formula, symmetry, case, theory, result, experiment
β-strontium carbodiimide, -, -, optB86b-vdW, lattice constant a 3.945 Å; lattice constant c 15.160 Å, "a = 3.973, c = 15.028 Å (293 K, diffraction)"
zircon (ZrSiO4), -, on the r2SCAN structure, r2SCAN with independent particles and G0W0's gap, electronic permittivity 3.40, "electronic permittivity = 3.84 (zircon, at optical frequencies, approximate)"
In2Eu3P4, "Pnnm, No. 58", -, r2SCAN0, net magnetic moment 2.33 μB/atom, -
tetragonal titanium dodecaberyllide, -, -, HSE06, elastic constant C33 331 GPa; elastic constant C44 140 GPa; elastic constant C66 124 GPa, -